Computed values

Formula	Space group	Case	Functional	Remark	Calculated E_g [eV]	expt.
Sr3Sc2O5Br2	I4/mmm, No. 139	-	TASK	-	5.29	-
Cd2SnSiN4	Pmn2_1, No. 31	-	HSE06 hybrid DFT	-	1.34	-
MgTi3N4	C2/m, No. 12	-	r2SCAN meta-GGA	-	0.00	-
Rb4CaBr6	R-3c, No. 167	-	HSE06 hybrid DFT	-	5.45	-
Ti3AsN	Cmcm, No. 63	-	HSE06 hybrid DFT	-	0.00	-
Mg2HgTe3	Imm2, No. 44	-	HSE06 hybrid DFT	-	2.04	-
Ga4SnSb2Se	I-42m, No. 121	-	HSEsol	-	0.69	-
Sr3Ga2O6	R-3c, No. 167	-	HSE06 hybrid DFT	-	4.57	-
wurtzite ZnTe	P6_3mc, No. 186	-	an optimally tuned hybrid with spin-orbit coupling	-	2.34	ZnTe (P63mc): band gap = 2.3 eV (nanostructure, micro-photoluminescence of single nanowires at room temperature)
alpha-Bi2Sn2O7	Cc, No. 9	-	HSE06 hybrid DFT	-	3.75	Bi2Sn2O7 (phase not stated): optical gap = 2.75 eV (Tauc plot, hydrothermal powder, UV-vis diffuse reflectance)
ScMnSi2	Pbam	-	r2SCAN meta-GGA	-	0.00	-
Sr9Ca17ZnO27	R3m, No. 160	-	r2SCAN meta-GGA	-	4.01	-
BiMoO4	P-1, No. 2	-	G0W0 with spin-orbit coupling	-	2.33	-
Mg15SnGe8Si8N32	P1, No. 1	start: r²SCAN	GW (G0W0 from r²SCAN)	-	2.19	-
BeCdSn2P4	I-4	-	DD-r²SCANH with spin-orbit coupling	-	1.61	-
MgZr(BO3)2	R-3	-	HSE06 hybrid DFT	-	6.06	-
Li2CaGeO4	I-42m	-	HSE06+D3	-	6.41	-
Na4SeO5	P-1, No. 2	-	HSE06 hybrid DFT	-	3.38	-
Ga7RhMo8O32	Fmm2, No. 42	-	r²SCAN+U	-	1.54	-
Zn2PN3	Cmc21	-	HSE06 hybrid DFT	-	4.15	band gap = 3.7 eV (powder, diffuse reflectance)
LaCuIn5	P4/mmm, No. 123	-	r2SCAN meta-GGA	-	0.00	-
Bi3SbTe6	R3m, No. 160	-	HSE06 hybrid DFT	-	0.92	-
Sn3GeO8	Immm, No. 71	-	evGW0	-	3.61	-
Zn2HfO4	C2/m, No. 12	-	HSE06 hybrid DFT	-	4.55	-
HoSeBr	Pmmn	-	HSE06 hybrid DFT	4f levels left out	3.20	-
CuCd2GaS4	I-4, No. 82	-	DD-r²SCANH with spin-orbit coupling	-	2.01	-
CuAuS	Cmme	-	HSE06 hybrid DFT	-	2.56	-
Tl2MnCl4	I4/mmm	-	HSE06 hybrid DFT	-	4.40	-
Ag16Hg8NiSi7O32	P1	-	r2SCAN meta-GGA	-	0.31	-
BaIn2O4	P6_322, No. 182	-	HSE06 hybrid DFT	-	2.82	BaIn2O4 (monoclinic, P21/c): band gap = 2.8 eV (powder, diffuse reflectance)
TlPdF6	P-1	-	HSE06 hybrid DFT	-	2.36	-
Na3AsS3	P2_13, No. 198	-	HSE06 hybrid DFT	-	3.43	-